Simulation summary

compound; space group; system; functional; remark; result; expt.
GaScIn2N4; I-4m2; -; PET-OMat-S (machine-learned potential); -; average volume per atom 12.0 A^3/atom; -
Ti2CS MAX phase; -; at 2.5 GPa; PET-OMat-S (machine-learned potential); -; average volume per atom 12.3 A^3/atom; Ti2CS (P63/mmc) at ambient pressure: volume = 12.49 Å³/atom (diffraction)
fcc Zr; -; -; r2SCAN; -; average volume per atom 23.3 A^3/atom; Zr (Im-3m): volume = 23.72 Å³/atom (diffraction)
ScAlN2; C2/m; -; PET-OMAD-S (machine-learned potential); doubtful: the cell and its end members may not have kept one structure; energy relative to the composition-weighted average of AlN and ScN in their P63mc forms 114.8 meV atom⁻¹; -
rocksalt SrSe; -; -1.6% uniaxial strain along [110]; r²SCAN+D3(BJ); -; "hole effective mass m_h* harmonically averaged over directions 0.464 mₑ; strain energy E_s 1.873 meV atom⁻¹; σ (uniaxial, tension positive) -1.087 GPa"; -
epsilon-TiH2; -; at 5 GPa; PBE; -; "basal-plane ρλ 16.20 10⁻¹⁶ Ω m²; ρ_0λ along c 14.12 10⁻¹⁶ Ω m²"; -
wurtzite InN; P6_3mc; at 4.5 GPa; TPSS; -; average volume per atom 15.5 A^3/atom; InN (P63mc) at ambient pressure: volume = 15.39 Å³/atom (diffraction)
Ga2InP3; P3m1; -; PET-OMAD-S (machine-learned potential); -; "C44 31.64 GPa; ν_H 0.283; estimated Vickers hardness (empirical correlation) 5.510 GPa; speed of sound (longitudinal, polycrystalline) 5.235 km/s; v_t (polycrystal) 2.881 km/s; θ_D from elastic constants 341.9 K"; -
IrAgCu2; I-4m2; -; AM05; -; "average DOS within approximately ±0.2 eV of the Fermi level 0.694 states/eV per atom; average Fermi velocity 2.632 10⁵ m/s"; -
rocksalt LiBr; Fm-3m; -; GW (G0W0 from PBE); -; computed energy band gap 7.24 eV; band gap = 7.9 eV
fcc Ir; Fm-3m; at 8 GPa; r2SCAN; -; computed energy band gap 0.00 eV; Ir (fcc, Fm-3m) at ambient pressure: band gap = 0 eV (a metal, no gap)
K8Te3Se; Pm-3m; -; PBEsol; -; average volume per atom 42.3 A^3/atom; -